Simulation summary

CaHfS3 in Pnma
functional: r²SCAN+rVV10
lowest antisite pair formation energy: 1.54 eV

trigonal Ga2Ca2Se2S3 in P-3m1
functional: vdW-DF-cx
net magnetic moment μ: 0.0 μ_B/atom

Ti3AlN in Pm-3m, (100) surface
functional: PET-MAD, on structures that it relaxed and DFT didn't
remark: on the TiAl side of (100), next to Ti
dissociation barrier of adsorbed H2O (MLIP, on MLIP-relaxed structures): 0.64 eV
transition-state energy for H2O dissociation (MLIP energies and geometries): -0.285 eV

WGe2 in Pnma
functional: revTPSS
net magnetic moment μ: 0.0 μ_B/atom

MgZnSe2 in Pmn21, (010) surface
functional: r²SCAN+rVV10
remark: about 0.3 eV less on a face of like energy
semi-local DFT electron affinity (EA): 3.98 eV
ionization potential (semilocal DFT): 6.46 eV

powellite (MoCaO4), spin-paired calculation
functional: r2SCAN meta-GGA
V/N: 13 Å³/atom
lab value: MoCaO4 (I41/a): volume 12.99 Å³/atom (298 K, diffraction)

(110)-oriented orthorhombic MnPt2Si surface in Cmcm
functional: r2SCAN meta-GGA
surface formation energy: 1.5 J m⁻²

cubic BAs in F-43m
functional: an optimally tuned hybrid (PBE-based)
tuned short-range Hartree–Fock exchange fraction: 23.9 %
WF spread Ω for the orbital used to tune the hybrid: 2.96 Å²